Calculated properties

## aluminum antimonide (P63/mmc)
LDA results
volume per atom: 22.8 Å³/atom
experimental value: AlSb (F-43m): volume = 28.86 Å³/atom (diffraction)

## Pd3In (Pmmn)
r2SCAN results
volume per atom: 16.0 Å³/atom

## NiAu8 (I4/mmm)
PET-OMat-S (machine-learned potential) results
volume per atom: 17.2 Å³/atom

## Y3Ru2In (P4/mmm), under biaxial strain of +1% in the (110) plane
PBEsol results
volume per atom: 21.4 Å³/atom

## Zr4C3O (Cmmm)
PBEsol results
volume per atom: 12.5 Å³/atom

## ordered Al0.75Ga0.25P0.5Sb0.5 (Pm)
r2SCAN results
volume per atom: 24.5 Å³/atom

## ordered Ba1.5Sr0.5TeBr2 (Pm)
rVV10 results
volume per atom: 40.4 Å³/atom

## Lu2ZnIn (I4/mmm)
PET-OMat-S (machine-learned potential) results
volume per atom: 23.3 Å³/atom

## TiPt2S3Se3 (P3m1)
r2SCAN+D3(BJ) results
volume per atom: 20.3 Å³/atom

## In6P4SbAs (Cm)
GFN1-xTB (tight binding) results
volume per atom: 27.9 Å³/atom

## KCs4CuO2Se (P4/mmm)
r2SCAN results
volume per atom: 34.6 Å³/atom

## Hg3SSe2 (Cmc21)
Stillinger-Weber (force field) results
volume per atom: 27.1 Å³/atom

## CaAs2 (C2/m)
r2SCAN results
volume per atom: 24.3 Å³/atom

## In2Ga5P3Bi4 (R3m)
PET-OMat-S (machine-learned potential) results
volume per atom: 29.5 Å³/atom

## CdMg2S2Se (R3m), at 2 GPa
rev-vdW-DF2 results
remark: doubtful: the cell isn't fully relaxed
volume per atom: 24.6 Å³/atom

## TiSnPtSe6 (P312), at 3 GPa
r2SCAN+rVV10 results
volume per atom: 22.3 Å³/atom

## AuNiSb (F-43m)
PBEsol results
volume per atom: 17.9 Å³/atom

## La2PdCu (Fm-3m)
MACE-MPA-0 (machine-learned potential) results
volume per atom: 24.8 Å³/atom

## Ta2NbV2N5 (P3m1)
TM results
volume per atom: 10.0 Å³/atom

## lead telluride (P63/mmc), [11-20] axis strained uniaxially by -1.6%
HSE06 results
volume per atom: 35.0 Å³/atom
experimental value: unstrained PbTe (Fm-3m): volume = 29.18 Å³/atom (diffraction)

## IrRhPt10 (I4/mmm), at 1.5 GPa
r2SCAN results
volume per atom: 15.0 Å³/atom

## ordered AlP0.4As0.6 (I-4m2), under biaxial strain of +2% in the (110) plane
r2SCAN results
volume per atom: 22.4 Å³/atom

## BeGeN2 (I-42d), under biaxial strain of +1.6% in the (001) plane
r2SCAN results
volume per atom: 9.4 Å³/atom

## CrAg3Te4 (P-43m)
LDA results
volume per atom: 30.9 Å³/atom